Calculated properties

Compound & Symmetry & Case & Functional & Remark & Result & experimental value \\
\hline
BaSrO2 & P4/mmm & at 3 GPa & DFT (PBEsol) & without LO-TO splitting & highest zone-center phonon 305 cm-1 & - \\
PtCu₂Al & R3m & - & EAM (force field) & - & elastic constant C11 208.1 GPa; elastic constant C12 112.9 GPa; elastic constant C13 90.53 GPa; elastic constant C33 257.2 GPa; elastic constant C44 22.44 GPa & - \\
LaGa₂ & P6/mmm & - & PW91 & - & bulk modulus 68 GPa & - \\
BaAu2O4 & I41/a & - & DFT (r2SCAN) & - & volume 15 Å³/atom & volume = 15.14 Å³/atom (diffraction) \\